Computed values

Within r2SCAN meta-GGA, bcc iron is found to have an elastic constant C12 of 144.0 GPa, an elastic constant C44 of 96.58 GPa, a maximum local spin moment of 2.736 μB, a Poisson's ratio (Voigt–Reuss–Hill average) of 0.329, a polycrystalline longitudinal elastic wave velocity vl of 5.685 km/s and a polycrystalline transverse sound velocity of 2.872 km/s. When Fe (Im-3m) is measured, the C12 is 135 GPa (α, single crystal, 298 K), the C44 is 116 GPa (bcc, 250 K), the ordered moment is 2.2 μB (for Fe, by neutron scattering), the Poisson's ratio is 0.29 (α, bcc), the longitudinal speed of sound is 5900 m/s (typical value) and the transverse speed of sound is 3.178 km/s (298 K, quasi-isotropic).